1. scheelite-type PbMoO₄: PET-OMAD-S (machine-learned potential) shear modulus (Hill average) 24.60 GPa, Young's modulus (Hill average) 66.07 GPa, elastic constant C11 107.2 GPa, elastic constant C12 67.01 GPa, elastic constant C13 50.19 GPa, elastic constant C33 89.14 GPa; vs experiment: shear modulus = 25 GPa (wulfenite, single crystal, 298 K, isotropic average), Young's modulus = 66 GPa, C11 = 109.2 GPa (single crystal), C12 = 63.2 GPa (experiment of Gabrielyan 1975), C13 = 53 GPa (wulfenite, 298 K), C33 = 91.7 GPa (single crystal)
2. cubic Ca₂PdAu (space group Fm3̄m): PET-OMAD-S (machine-learned potential) shear modulus (Hill average) 23.93 GPa, Young's modulus (Hill average) 63.06 GPa, elastic constant C11 82.21 GPa, elastic constant C12 45.40 GPa, elastic constant C44 28.52 GPa, Poisson's ratio (Hill average) 0.318
3. tetragonal LaY₃Sc₄Sb₄ (space group I4mm): SevenNet-l3i5 (machine-learned potential) shear modulus (Hill average) 26.08 GPa, Young's modulus (Hill average) 69.46 GPa, highest zone-centre vibration of the computed cell 232.7 cm⁻¹, energy of mixing from YScSb and LaScSb in the P4/nmm structure 9.166 meV/atom, Poisson's ratio (Hill average) 0.332, longitudinal speed of sound in a polycrystal 4.317 km/s
4. rhombohedral MgHgO₂ (space group R3̄m): optB88-vdW shear modulus (Hill average) 22.57 GPa, Young's modulus (Hill average) 62.55 GPa, elastic constant C11 129.6 GPa, elastic constant C12 40.92 GPa, elastic constant C13 48.09 GPa
5. In2GaAlSbAs3 (space group P1): GGA-PBEsol shear modulus (Hill average) 30.63 GPa, Young's modulus (Hill average) 78.19 GPa, highest zone-centre vibration of the computed cell 340.2 cm⁻¹, energy of mixing from In2GaAlAs4 and In2GaAlSb4 in the I-4 structure 13.78 meV/atom, Poisson's ratio (Hill average) 0.276, Vickers hardness (empirical estimate) 4.625 GPa
6. orthorhombic InAl₂As₃ (space group Imm2): PET-OMAD-S (machine-learned potential) shear modulus (Hill average) 30.71 GPa, Young's modulus (Hill average) 79.10 GPa, Poisson's ratio (Hill average) 0.288, Vickers hardness (empirical estimate) 4.638 GPa, longitudinal speed of sound in a polycrystal 4.815 km/s, transverse speed of sound in a polycrystal 2.629 km/s
7. orthorhombic MgPb₂S₃ (space group Immm): PET-OMAD-S (machine-learned potential) shear modulus (Hill average) 32.04 GPa, Young's modulus (Hill average) 81.24 GPa, Poisson's ratio (Hill average) 0.268, longitudinal speed of sound in a polycrystal 3.964 km/s, transverse speed of sound in a polycrystal 2.233 km/s, elastic Debye temperature 259.9 K
8. trigonal Hg₃Mn₃Se₄Te₂ (space group P3m1): MACE-MPA-0 (machine-learned potential) (remark: not the ground state) shear modulus (Hill average) 12.81 GPa, Young's modulus (Hill average) 34.66 GPa, elastic constant C11 59.96 GPa, elastic constant C12 31.19 GPa, elastic constant C13 26.67 GPa, elastic constant C33 64.51 GPa
9. tetragonal PbTa₂O₆ (space group P4/mmm): DFT-LDA shear modulus (Hill average) 94.47 GPa, Young's modulus (Hill average) 248.9 GPa, elastic constant C11 459.2 GPa, elastic constant C12 80.89 GPa, elastic constant C13 134.5 GPa
10. rhombohedral SrSb₂HfO₆ (space group R3): MACE-MPA-0 (machine-learned potential) shear modulus (Hill average) 19.06 GPa, Young's modulus (Hill average) 50.15 GPa, elastic constant C11 102.6 GPa, elastic constant C12 58.06 GPa, elastic constant C13 17.81 GPa, elastic constant C33 54.60 GPa
11. zinc blende SiC: r2SCAN meta-GGA shear modulus (Hill average) 204.4 GPa, Young's modulus (Hill average) 471.7 GPa, elastic constant C11 414.2 GPa, elastic constant C12 133.5 GPa, elastic constant C44 263.1 GPa, Poisson's ratio (Hill average) 0.154; vs experiment: shear modulus = 168.3 GPa (β, cubic), Young's modulus = 440 GPa (polycrystal, CVD, over 99.99% dense), C11 = 390 GPa (cubic), C12 = 142 GPa (zinc blende (3C, beta), quoted earlier experiment), C44 = 256 GPa (β, single crystal, 298 K), Poisson's ratio = 0.14 (3C (β))
12. trigonal ScTlGeCl₆ (space group P312): PET-MAD-S 1.6 (machine-learned potential) shear modulus (Hill average) 4.92 GPa, Young's modulus (Hill average) 13.52 GPa, elastic constant C11 31.62 GPa, elastic constant C12 22.38 GPa, elastic constant C13 13.12 GPa, elastic constant C33 16.78 GPa
13. In2Ga2PSb3 (space group P3m1): GGA-PBEsol shear modulus (Hill average) 25.51 GPa, Young's modulus (Hill average) 65.57 GPa, elastic constant C11 86.47 GPa, elastic constant C12 37.14 GPa, elastic constant C13 25.77 GPa, elastic constant C33 108.0 GPa
14. monoclinic ZnCdHgSe₂Te (space group Cm): Stillinger-Weber (force field) shear modulus (Hill average) 21.95 GPa, Young's modulus (Hill average) 57.83 GPa, highest zone-centre vibration of the computed cell 301.1 cm⁻¹, energy of mixing from Cd2HgSe2Te and Zn2HgSe2Te in the P3m1 structure 5.270 meV/atom, Poisson's ratio (Hill average) 0.318, longitudinal speed of sound in a polycrystal 3.518 km/s
15. rhombohedral ScCa₂BiO₆ (space group R3): SevenNet-0 (machine-learned potential) shear modulus (Hill average) 55.83 GPa, Young's modulus (Hill average) 144.7 GPa, elastic constant C11 217.3 GPa, elastic constant C12 104.4 GPa, elastic constant C13 78.36 GPa, elastic constant C33 143.3 GPa
16. monoclinic SrNbP₂O₈ (space group C2/m): PET-OMat-S (machine-learned potential) shear modulus (Hill average) 39.09 GPa, Young's modulus (Hill average) 97.73 GPa, Poisson's ratio (Hill average) 0.250, longitudinal speed of sound in a polycrystal 5.717 km/s, transverse speed of sound in a polycrystal 3.300 km/s, elastic Debye temperature 449.6 K